HfGe4SiN8 (space group R3m), +0.8% equibiaxial strain in (10-10) by r²SCAN → energy relative to the unstrained structure 1.716 meV atom⁻¹, average in-plane stress (σxx + σyy)/2 (tensile > 0) 3.683 GPa
hexagonal diamond Si (space group P63/mmc), +2.4% uniaxial strain along [0001] by r²SCAN → atomic volume 20.5 A^3/atom; vs expt.: unstrained Si (Fd-3m): volume 20.02 Å³/atom (diffraction)
Mo3TaS8 (space group Imm2) by PBE+D3(BJ) → distance from molybdenum to the furthest atom in its first coordination sphere 2.411 Å
NiMnBa2O6 (space group P4/mmm) by GGA-PBEsol (remark: doubtful: it includes the strain energy of another functional's geometry) → formation energy per atom -1.87 eV/atom
TaCrO4 (space group I4_1md), FM spin arrangement by PBE+U → maximum atom-resolved spin moment 2.819 Bohr magnetons
ordered PbSnS1.5Se0.5 (space group R3m) by PET-MAD-S 1.6 (machine-learned potential) → wavenumber of the lowest-lying optical phonon at the Brillouin zone centre (negative if imaginary) -26.10 1/cm
CuHgMg (space group Imma) by PET-MAD-S 1.6 (machine-learned potential) → wavenumber of the lowest-lying optical phonon at the Brillouin zone centre (negative if imaginary) -47.44 1/cm
RuAl2 (space group P-3m1) by r²SCAN (remark: doubtful: differences from other cells or methods may come from unequal k-meshes, smearings or other settings; without LO-TO splitting) → ω_max(Γ) 356 1/cm
ordered In1.5Al0.5O3 (space group R3), +1.5% equibiaxial strain in (11-20) by GGA-PBEsol → energy relative to the unstrained structure 4.088 meV atom⁻¹, average in-plane stress (σxx + σyy)/2 (tensile > 0) 3.955 GPa
Al2Ni2CoTi (space group Amm2), [010] axis strained uniaxially by +1.6% by r²SCAN → unit-cell parameter a 4.069 Å, unit-cell parameter b 4.114 Å, lattice constant c 8.890 Å, crystallographic density Dx 6.207 g/cm³, ⟨dNN⟩ 2.421 Å, shortest bond length from Ti to its first coordination sphere 2.472 Å
ordered In0.5Ga0.5S0.5Se0.5 (space group P-3m1), +3.6% equibiaxial strain in (0001) by PET-MAD-S 1.6+D3(BJ) (machine-learned potential) → atomic volume 26.5 A^3/atom
AlGa5Sb6 (space group P3m1), under 3 GPa by r2SCAN+rVV10 → harmonic average of the effective mass of holes over crystal directions 0.104 m₀
InGa3Sb3As (space group P3m1) by PET-OMat-S (machine-learned potential) → formation energy per atom -0.13 eV/atom
SiZr2TiO8 (space group Pmm2) by GGA-PBE (remark: doubtful: it includes the strain energy of another functional's geometry) → formation energy per atom -2.81 eV/atom
CsO3Cl (space group Pmn2_1), +1.5% equibiaxial strain in (100) by DFT-LDA → average electron effective mass 1.30 m₀
Al2LuLaO6 (space group I-42m) by r2SCAN+D3(BJ) (remark: doubtful: it includes the strain energy of another functional's geometry) → formation energy per atom -3.67 eV/atom
HfGeO4 (space group Cmmm), +3% equibiaxial strain in (001) by SevenNet-l3i5 (machine-learned potential) → wavenumber of the lowest-lying optical phonon at the Brillouin zone centre (negative if imaginary) 138.3 1/cm
NiO, 2D slab by HSE → maximum atom-resolved spin moment 0.931 Bohr magnetons
SnHfC2 (space group P3m1) by PET-OMat-S (machine-learned potential) → shear modulus (VRH average) 57.60 GPa, Young's modulus (Voigt–Reuss–Hill average) 151.5 GPa, elastic stiffness constant C11 223.3 GPa, elastic stiffness constant C12 99.66 GPa, elastic stiffness constant C13 92.16 GPa, elastic stiffness constant C33 216.6 GPa
ordered Zr0.5Ti0.5O2 (space group I-4m2) by PET-OMAD-S (machine-learned potential) → atomic volume 12.7 A^3/atom
wurtzite GaAs by DFT-LDA → atomic volume 22.4 A^3/atom; vs expt.: GaAs (F-43m): volume 22.59 Å³/atom (diffraction)
VMg2O4 (space group Fd-3m), FM spin arrangement by PBEsol+U (remark: doubtful: the average over energy may be far from the value at the Fermi level itself, and can even change the other way) → density of states within about 0.4 eV of the Fermi energy 0.341 states/eV per atom
ordered In0.6Al0.4P0.4Sb0.6 (space group Imm2) by TPSS (remark: doubtful: it includes the strain energy of another functional's geometry) → formation energy per atom -0.16 eV/atom
ZrAl2BaO6 (space group R32), under 4 GPa by GGA-PBE → dilatation ΔV/V -2.415 %